DFT results

According to LDA, Zr3SiSe (space group Cmcm) (ε_biax = +0.8% in the (001) plane) has a density of states within about 0.2 eV of the Fermi level of 0.658 states/eV per atom.
According to r2SCAN, Cu2ZnSnS4 (space group I-4) (under biaxial strain of +2.4% in the (001) plane, other dimensions fixed) has an energy relative to the unstrained cell of 11.27 meV/atom and a mean in-plane stress, positive in tension of 3.572 GPa.
At the r2SCAN+D3(BJ) level, K2ZnGeO4 (space group I-4) (on the lattice of K2CdGeO4) shows a lowest optical phonon at the zone centre (negative if imaginary) of 83.74 cm⁻¹, a mean electronic relative permittivity of 2.937, a long-wavelength refractive index (mean over directions) of 1.714 and a birefringence (extraordinary less ordinary index) of -0.036.
At the r2SCAN level, fluorite CaF2 (ε_biax = +1% in the (110) plane) (remark: without LO-TO splitting) shows a top optical phonon of 326 cm-1. In experiments on unstrained CaF2 (fluorite, Fm-3m), the highest zone-centre phonon is 320 cm⁻¹ (Raman spectroscopy).
According to PET-MAD-S 1.6 (machine-learned potential), IrSiTe (space group P21/c) has a shear modulus (Hill average) of 91.76 GPa, a Young's modulus (Hill average) of 224.7 GPa, a Poisson's ratio (Hill average) of 0.224, a longitudinal speed of sound in a polycrystal of 5.104 km/s, a transverse speed of sound in a polycrystal of 3.043 km/s and an elastic Debye temperature of 373.0 K.
At the r2SCAN-L level, CdI2-type TiTe2 (shear strain of +3% between the [1-100] and [0001] directions) shows a density of states within about 0.2 eV of the Fermi level of 0.460 states/eV per atom and a mean Fermi velocity of 3.676 10⁵ m/s.
At the rVV10 level, ZrSnSSe3 (space group P3m1) (2 GPa) shows a lowest optical phonon at the zone centre (negative if imaginary) of 29.57 cm⁻¹.
At the r2SCAN level, Sc2TiInO (space group P4/mmm) shows a density of states within about 0.2 eV of the Fermi level of 0.662 states/eV per atom, a spin polarisation near the Fermi level of 6.03 % and a largest spin moment on one atom of 0.723 μB.
According to r2SCAN, 8H-ZnS (space group P63mc) (remark: without LO-TO splitting) has a top optical phonon of 342 cm-1. In the lab, ZnS (F-43m) shows a highest zone-centre phonon of 278 cm⁻¹ (at 16 K, by Raman scattering).
At the PET-OMAD-S (machine-learned potential) level, chalcopyrite ZnGeSb2 (space group I-42d) shows an elastic constant C44 of 32.48 GPa, a Poisson's ratio (Hill average) of 0.285, a longitudinal speed of sound in a polycrystal of 3.823 km/s, a transverse speed of sound in a polycrystal of 2.096 km/s and an elastic Debye temperature of 228.8 K.
According to r2SCAN, Cd4Mg2Se5Te (space group P3m1) (at 0.5 GPa) has a lattice constant a of 4.339 Å, a lattice constant c of 21.18 Å, a density of 4.908 g/cm³, a mean distance to the nearest neighbour of 2.638 Å and a mean distance from the Mg site to its 4 nearest neighbours of 2.626 Å.
At the GAM level, RbSnInF6 (space group P1) shows a calculated smallest direct gap of 3.938 eV.
At the r2SCAN level, CaS2 (space group I4/mcm) shows a mean electron mass of 0.58 m_e.
At the vdW-DF level, LaIn3Cu4O8 (space group R-3m) (remark: doubtful) shows a hole mass (harmonic mean over directions) of 2.108 m_e.
At the r2SCAN+D3(BJ) level, ZnSe (space group Fm-3m) shows a volume of 18.4 Å³/atom. As measured, ZnSe (F-43m) has a volume of 22.76 Å³/atom (diffraction).
At the AM05 level, CaGeIn4S8 (space group R3m) shows a calculated band gap of 0.00 eV.
At the HSE06+D3(BJ) level, ordered GaTe0.25Se0.25S0.5 (space group Cm) shows an energy of formation of -0.65 eV/atom.
According to PET-OMAD-S (machine-learned potential), Zr2N2O (space group I4/mmm) has a bulk modulus of 152 GPa.
At the optB86b-vdW level, Y2GeC (space group R-3m) (in the Y2SnC lattice) shows a density of states within about 0.2 eV of the Fermi level of 0.304 states/eV per atom and a mean Fermi velocity of 5.760 10⁵ m/s.
According to HSEsol, Re2CoSn3 (space group Cmmm) has a volume of 18.6 Å³/atom.
According to PBEsol, pyrite-type ZnO2 (ε_biax = -0.5% in the (110) plane) has a lowest optical phonon at the zone centre (negative if imaginary) of 126.4 cm⁻¹, a mean electronic relative permittivity of 4.236 and a long-wavelength refractive index (mean over directions) of 2.058.
According to r2SCAN, TaTi2Ru (space group P4/mmm) (in the ZrTi2Ru lattice) has a density of states within about 0.2 eV of the Fermi level of 0.889 states/eV per atom, a mean Fermi velocity of 3.466 10⁵ m/s, a Drude plasma energy (mean over directions) of 4.437 eV, a Drude plasma energy (in the basal plane) of 4.912 eV, a Drude plasma energy (along c) of 3.287 eV and a resistivity times mean free path, ρλ (mean over directions) of 10.40 10⁻¹⁶ Ω m².
According to PBEsol+DMFT, BaFe2PAs (space group I4mm) (-1.5% strain applied along the [100] axis) has a largest lasting moment of a d shell in the paramagnet of 0.309 μB, a largest instantaneous moment of a d shell of 1.761 μB and a mass enhancement of the quasiparticles of 1.465.
According to LC-ωPBE, cubic AlP (uniaxial [111] strain of +3.6%, laterally clamped) has a calculated smallest direct gap of 8.484 eV. In the lab, unstrained AlP (zincblende, F-43m) shows a smallest direct gap of 3.58 eV (300 K).